In experiments on Ca3OPb (Pm-3m), the volume is 22.77 Å³/atom (diffraction).
Q: What does DFT-LDA give for antiperovskite Ca3OPb?
A: The volume is 21.4 Å³ per atom.

Q: What does DFT (PBE) give for Li2NbO6Ta (C2, no. 5)?
A: The shortest distance from Ta to its first shell of neighbours is 1.967 Å and the longest distance from Ta to its first shell of neighbours is 2.061 Å.

Q: What does PET-MAD-S 1.6 (machine-learned potential) give for AlIn3P4 (Amm2, no. 38)?
A: The volume is 24.3 Å³ per atom.

Task: estimate the DFT (r2SCAN) result for Al3Lu (Pm-3m, no. 221) (cell parameters taken from ScAl3).
Answer: density of states within about 0.2 eV of the Fermi level 0.272 states/eV per atom and mean Fermi velocity 8.786 10⁵ m/s

Task: estimate the HSE06@PBE result for GaPSZn (R3m, no. 160) (ε_biax = -1% in the (0001) plane).
Answer: calculated smallest direct gap 2.789 eV

Experimentally, LaNi5 (P6/mmm) at ambient pressure has a volume of 14.42 Å³/atom (diffraction).
Q: What does SevenNet-l3i5 (machine-learned potential) give for CaCu5-type lanthanum pentanickel (under 16 GPa pressure)?
A: The volume is 13.0 Å³ per atom.

Q: What does PW91 give for a two-dimensional structure of tungsten disulphide (WS2) (uniaxially strained in-plane by +2%, normal to a shortest lattice vector)?
A: The ionization potential is 5.74 eV.

In the lab, unstrained PbPdO2 (Imma) shows a volume of 15.05 Å³/atom (diffraction).
Task: estimate the DFT (PBE) result for lead palladium oxide (PbPdO2) (Imma, no. 74) (under uniaxial strain of -0.75% in the [001] direction).
Answer: volume 15.8 Å³ per atom

Task: estimate the DFT (r2SCAN) result for V2Mo4TlO17 (P-3m1).
Answer: net moment 0.01 μB per atom

Q: What does DFT (PBEsol) give for Mo3N4Zr (P-3m1, no. 164) (under 3 GPa pressure)?
A: The volume is 10.2 Å³ per atom.

Q: What does DFT (r2SCAN) give for AlGaIn2O6 (Cm, no. 8) (ε_biax = -4.5% in the (100) plane)?
A: The calculated smallest direct gap is 2.979 eV.

Q: What does PET-OMat-S (machine-learned potential) give for CoIrSi4 (P4/mmm, no. 123)?
A: The shear modulus (Hill average) is 51.02 GPa, the Young's modulus (Hill average) is 139.0 GPa, the elastic constant C11 is 242.2 GPa, the elastic constant C12 is 95.86 GPa, the elastic constant C13 is 155.1 GPa and the elastic constant C33 is 219.9 GPa.